Computed values

| crystal | space group | system | observed | method | remark | result |
|---|---|---|---|---|---|---|
| Mg3CuS4 | P-6m2 | - | - | SevenNet-l3i5 (machine-learned potential) | - | elastic modulus C44 23.19 GPa |
| NaLiAu2Ge2 | Imm2 | +2.4% (100) biaxial strain, out-of-plane dimension fixed | - | GGA-PBEsol | - | density of states within about 0.2 eV of the Fermi energy 0.268 states/eV per atom; elastic strain energy 8.004 meV per atom; average of the two in-plane principal stresses (tension taken as positive) 2.865 GPa |
| PdAu | R-3m | - | - | PET-MAD-S 1.6 (machine-learned potential) | - | average volume per atom 16.3 Å3/atom |
| Pr2ZnO4 | I4/mmm | - | - | CHGNet 0.3.0 (machine-learned potential) | - | elastic modulus C44 23.21 GPa; Poisson's ratio (Voigt–Reuss–Hill average) 0.365; longitudinal acoustic velocity (polycrystalline average) 5.024 km s⁻¹; polycrystalline shear wave velocity 2.318 km s⁻¹; ΘD (elastic) 318.1 K |
| NbCr2RuCN | Pm | - | - | GGA-PBEsol | - | density of states within about 0.4 eV of the Fermi energy 0.697 states/eV per atom |
| CsCl-type RhAl | - | - | - | MS2 | - | density of states within about 0.2 eV of the Fermi energy 0.232 states/eV per atom; mean magnitude of the group velocity on the Fermi surface 5.972 10⁵ m/s; arithmetic mean of the Voigt and Reuss shear moduli 106.2 GPa; E_Hill 273.9 GPa; elastic modulus C11 327.2 GPa; elastic modulus C12 161.0 GPa |
| Co4GaGe3 | R3 | -1% biaxial strain in the (11-20) plane | - | DFT-LDA | - | density of states within about 0.2 eV of the Fermi energy 0.891 states/eV per atom; spin polarization P close to the Fermi level -16.49 %; largest local spin magnetic moment μ_spin 0.123 Bohr magnetons |
| AgGa | R-3m | on the lattice of AgAl | - | GGA-PBEsol | - | density of states within about 0.2 eV of the Fermi energy 0.336 states/eV per atom; unscreened plasma energy averaged over polarisation directions 9.293 eV; ħω_p,ab 9.885 eV; c-axis Drude plasma frequency 7.980 eV; orientation-averaged ρλ product 7.227 10⁻¹⁶ Ω m²; in-plane ρλ product 6.313 10⁻¹⁶ Ω m² |
| ReMoS2Te2 | P3m1 | - | - | PBE+D3(BJ) | - | elastic modulus C33 76.09 GPa; elastic modulus C44 26.56 GPa; Poisson's ratio (Voigt–Reuss–Hill average) 0.218 |
| Sn2GeSi | Pmm2 | under biaxial strain of +0.5% in the (001) plane | - | PET-OMat-S (machine-learned potential) | - | elastic strain energy 0.359 meV per atom; average of the two in-plane principal stresses (tension taken as positive) 0.398 GPa |
| RuSi2 | Fm-3m | - | - | WC | - | density of states within about 0.2 eV of the Fermi energy 0.751 states/eV per atom; mean magnitude of the group velocity on the Fermi surface 5.660 10⁵ m/s |
| SnGeS4 | P3m1 | - | - | GW (G₀W₀@PBE) | - | theoretical direct band gap 1.744 eV |
| hexagonal WO3 | P6/mmm | - | volume = 14.99 Å³/atom (diffraction) | r²SCAN | - | average volume per atom 14.9 Å3/atom |
| InAl3B2N6 | Cm | same cell size and shape as GaAl3B2N6 | - | rev-vdW-DF2 | - | theoretical direct band gap 1.199 eV |
| In3B3N4P2 | P3m1 | - | - | rev-vdW-DF2 | - | E_f 0.50 eV per atom |
| CdSnO3 | Pnma | - | - | GGA-PBEsol | - | E_f -1.51 eV per atom |
| WMoO6 | P4/nmm | under biaxial strain of -0.5% in the (001) plane | - | r²SCAN | - | elastic strain energy 0.952 meV per atom; average of the two in-plane principal stresses (tension taken as positive) -2.031 GPa |
| V2STe2 | P-6m2 | - | - | GGA-PBEsol | - | spin polarization P close to the Fermi level -51.00 %; largest local spin magnetic moment μ_spin 1.040 Bohr magnetons |
| MgZnO2 | Cm | -2.4% [010] uniaxial strain | - | GGA-PBE | doubtful | orientationally averaged effective hole mass (harmonic average) 0.836 m_0 |
| CoSi2 | I4/mmm | - | - | GGA-PBE | - | density of states within about 0.2 eV of the Fermi energy 0.363 states/eV per atom; mean magnitude of the group velocity on the Fermi surface 5.764 10⁵ m/s; total energy relative to the CaF₂-type structure 353.2 meV per atom |
| CoIr2 | P-3m1 | under biaxial strain of +2% in the (0001) plane | - | GGA-PBEsol | - | lattice constant a 2.716 Å; cell length c 6.291 Å; density ρ 18.32 g/cm³; ⟨dNN⟩ 2.564 Å; smallest first-neighbour distance of cobalt 2.564 Å; first-shell Co bond distance (max.) 2.716 Å |
| TiZr2SiO8 | I-4 | - | - | SevenNet-0 (machine-learned potential) | - | incompressibility 197 GPa |
| CdZn2O3 | P3m1 | - | - | PET-OMAD-S (machine-learned potential) | - | elastic modulus C44 22.66 GPa; Poisson's ratio (Voigt–Reuss–Hill average) 0.391; longitudinal acoustic velocity (polycrystalline average) 5.146 km s⁻¹; polycrystalline shear wave velocity 2.178 km s⁻¹; ΘD (elastic) 311.0 K |
| InGa5P6 | Cm | - | - | GGA-PBE | - | theoretical band gap Eg 1.54 eV |